Compound	Space group	System	Theory	Result	experiment
cubic cesium lead tribromide	-	-	revTPSS	Poisson's ratio (Hill average) 0.311; longitudinal speed of sound in a polycrystal 2.626 km/s; transverse speed of sound in a polycrystal 1.374 km/s; elastic Debye temperature 131.4 K	-
B2 ruthenium monoaluminide	Pm-3m, #221	-	GGA-PBEsol	Poisson's ratio (Hill average) 0.276; longitudinal speed of sound in a polycrystal 6.797 km/s; transverse speed of sound in a polycrystal 3.778 km/s; elastic Debye temperature 529.3 K	Poisson's ratio 0.28 (polycrystal, experimental column of Table 8)
indium(III) antimonide	-	cell parameters taken from GaSb	PBEsol+D3(BJ)	Poisson's ratio (Hill average) 0.434; longitudinal speed of sound in a polycrystal 4.248 km/s; transverse speed of sound in a polycrystal 1.447 km/s; elastic Debye temperature 162.1 K	unstrained InSb (F-43m): longitudinal speed of sound 3.8 km/s, transverse speed of sound 1.91 km/s (293 K); unstrained InSb (sphalerite, F-43m): Poisson's ratio 0.27; unstrained InSb (zincblende, F-43m): Debye temperature 205 K (from elastic constants, referred to 0 K)
rock salt barium monoxide	Fm-3m, #225	-	GGA-PBE	Poisson's ratio (Hill average) 0.282; longitudinal speed of sound in a polycrystal 4.452 km/s; transverse speed of sound in a polycrystal 2.452 km/s; elastic Debye temperature 292.0 K	Poisson's ratio 0.297 (rock salt, 298 K, adiabatic, Hill average of single-crystal constants, ultrasonic pulse), longitudinal speed of sound 4.523 km/s (rock salt, 298 K, adiabatic, Hill average of single-crystal constants, ultrasonic pulse), transverse speed of sound 2.43 km/s (rock salt, polycrystal), Debye temperature 370 K (rock salt, calorimetric, from very high temperature heat capacity)
Nb2CaBaO6	Fm-3m, #225	-	r²SCAN	Poisson's ratio (Hill average) 0.300; longitudinal speed of sound in a polycrystal 7.293 km/s; transverse speed of sound in a polycrystal 3.895 km/s; elastic Debye temperature 546.7 K	-
PbNaI3	Pm-3m, #221	-	BLYP	Poisson's ratio (Hill average) 0.336	-
thallous chloride	Fm-3m, #225	-	GGA-PBE	Poisson's ratio (Hill average) 0.330; longitudinal speed of sound in a polycrystal 2.202 km/s; transverse speed of sound in a polycrystal 1.109 km/s; elastic Debye temperature 113.6 K	TlCl (CsCl type, Pm-3m): Poisson's ratio 0.33 (300 K, Hill average from single-crystal constants, ultrasonic pulse), transverse speed of sound 1.159 km/s (298 K, Hill average from single-crystal constants, ultrasonic pulse), Debye temperature 126.8 K (298 K, from elastic constants, Hill average from single-crystal constants); TlCl (Pm-3m): longitudinal speed of sound 2.26 km/s (298 K)
α-CsSnI3	Pm-3m	-	vdW-DF-cx	Poisson's ratio (Hill average) 0.288; longitudinal speed of sound in a polycrystal 2.626 km/s; transverse speed of sound in a polycrystal 1.433 km/s; elastic Debye temperature 130.8 K	-
cubic perovskite BZO	-	-	GGA-PBE	Poisson's ratio (Hill average) 0.238; longitudinal speed of sound in a polycrystal 6.772 km/s; transverse speed of sound in a polycrystal 3.970 km/s; elastic Debye temperature 527.4 K	Poisson's ratio 0.237 (polycrystal, 96% dense, 298 K), Debye temperature 544 K (from elastic constants, ultrasonic pulse echo)
rock-salt TiC	Fm-3m	-	GGA-PBE	Poisson's ratio (Hill average) 0.210; longitudinal speed of sound in a polycrystal 10.01 km/s; transverse speed of sound in a polycrystal 6.061 km/s; elastic Debye temperature 920.2 K	Poisson's ratio 0.19 (face centered cubic), longitudinal speed of sound 10.09 km/s (ceramic, 96% dense, pulse-echo ultrasonic), transverse speed of sound 6.1 km/s (ceramic, 96% dense, pulse-echo ultrasonic), Debye temperature 940 K (from elastic constants, per gram-atom basis, average or preferred value)
BaRh2	Fd-3m	-	GGA-PBEsol	Poisson's ratio (Hill average) 0.367; longitudinal speed of sound in a polycrystal 4.041 km/s; transverse speed of sound in a polycrystal 1.850 km/s; elastic Debye temperature 230.7 K	Debye temperature 178 K (calorimetric, T³ term of the low-temperature heat capacity)
rock-salt SrO	Fm-3m	-	GGA-PBE	Poisson's ratio (Hill average) 0.224; longitudinal speed of sound in a polycrystal 6.014 km/s; transverse speed of sound in a polycrystal 3.585 km/s; elastic Debye temperature 455.5 K	Poisson's ratio 0.235 (isotropic average of measured elastic constants), longitudinal speed of sound 5.761 km/s (240 K, Hill average of single-crystal elastic constants), transverse speed of sound 3.49 km/s (240 K, Hill average of single-crystal elastic constants), Debye temperature 438.1 K (rock salt, 298 K, from elastic constants, Hill average of single-crystal elastic constants, ultrasonic pulse)
cubic CsCdCl3	Pm-3m	-	GGA-PBEsol	Poisson's ratio (Hill average) 0.302; longitudinal speed of sound in a polycrystal 3.736 km/s; transverse speed of sound in a polycrystal 1.988 km/s; elastic Debye temperature 217.5 K	-
Sn3Si5	P-43m, #215	-	r²SCAN	Poisson's ratio (Hill average) 0.228; Vickers hardness (empirical estimate) 7.092 GPa; longitudinal speed of sound in a polycrystal 5.710 km/s; transverse speed of sound in a polycrystal 3.389 km/s; elastic Debye temperature 381.1 K	-
cubic BAs	F-43m	-	rev-vdW-DF2	Poisson's ratio (Hill average) 0.138; Vickers hardness (empirical estimate) 18.75 GPa; longitudinal speed of sound in a polycrystal 7.601 km/s; transverse speed of sound in a polycrystal 4.926 km/s; elastic Debye temperature 668.9 K	Poisson's ratio 0.22 (cubic), microindentation hardness 19 GPa, Debye temperature 800 K (zincblende)
B1 silver(I) bromide	-	P21/m symmetry prior to optimization	GFN1-xTB (tight binding)	Poisson's ratio (Hill average) 0.407; longitudinal speed of sound in a polycrystal 3.341 km/s; transverse speed of sound in a polycrystal 1.322 km/s; elastic Debye temperature 152.2 K	Poisson's ratio 0.398 (rock salt, 298 K, Hill average of single-crystal constants, ultrasonic pulse), longitudinal speed of sound 3.06 km/s (low temperature, LA phonon velocity near zone centre), Debye temperature 150 K
lanthanum mononitride	Fm-3m, #225	cell parameters taken from TmN	GGA-PBE	Poisson's ratio (Hill average) 0.389; longitudinal speed of sound in a polycrystal 6.564 km/s; transverse speed of sound in a polycrystal 2.796 km/s; elastic Debye temperature 390.0 K	unstrained LaN (B1, Fm-3m): Debye temperature 300 K (calorimetric, computed per mole of metal atoms only, low-temperature specific heat)
gallium(III) antimonide	-	-	PBEsol+D3(BJ)	Poisson's ratio (Hill average) 0.258; Vickers hardness (empirical estimate) 4.888 GPa; longitudinal speed of sound in a polycrystal 4.190 km/s; transverse speed of sound in a polycrystal 2.394 km/s; elastic Debye temperature 260.4 K	Poisson's ratio 0.31 (zincblende), Knoop hardness 4.48 GPa (sphalerite, varies by 0.27 GPa with indenter orientation), longitudinal speed of sound 4.3 km/s, transverse speed of sound 2.52 km/s, Debye temperature 265 K (bulk value)
Ga3Y	Pm-3m, #221	cell parameters taken from YAl3	DFT-LDA	Poisson's ratio (Hill average) 0.262; longitudinal speed of sound in a polycrystal 4.503 km/s; transverse speed of sound in a polycrystal 2.556 km/s; elastic Debye temperature 321.6 K	-
L12 Cu3Pd	Pm-3m, #221	-	GGA-PBE	Poisson's ratio (Hill average) 0.353; longitudinal speed of sound in a polycrystal 4.702 km/s; transverse speed of sound in a polycrystal 2.244 km/s; elastic Debye temperature 320.4 K	Cu3Pd (disordered fcc (A1), Fm-3m): Debye temperature 323 K (calorimetric)
B1 gallium(III) nitride	-	-	DFT-LDA	Poisson's ratio (Hill average) 0.226; longitudinal speed of sound in a polycrystal 7.846 km/s; transverse speed of sound in a polycrystal 4.666 km/s; elastic Debye temperature 731.8 K	GaN (P63mc): Poisson's ratio 0.255 (isotropic average of measured elastic constants), transverse speed of sound 4.44 km/s (from the single-crystal elastic constants), Debye temperature 600 K (298 K); GaN (wurtzite, P63mc): longitudinal speed of sound 8 km/s
trilithium arsenide	Fm-3m, #225	-	r²SCAN+D3(BJ)	Poisson's ratio (Hill average) 0.156; longitudinal speed of sound in a polycrystal 5.757 km/s; transverse speed of sound in a polycrystal 3.675 km/s; elastic Debye temperature 500.7 K	-
half-Heusler PdScSb	-	-	GGA-PBE	Poisson's ratio (Hill average) 0.300; longitudinal speed of sound in a polycrystal 4.792 km/s; transverse speed of sound in a polycrystal 2.560 km/s; elastic Debye temperature 305.5 K	-
ZrPtSi	F-43m	-	r²SCAN	Poisson's ratio (Hill average) 0.316; longitudinal speed of sound in a polycrystal 5.312 km/s; transverse speed of sound in a polycrystal 2.754 km/s; elastic Debye temperature 344.0 K	-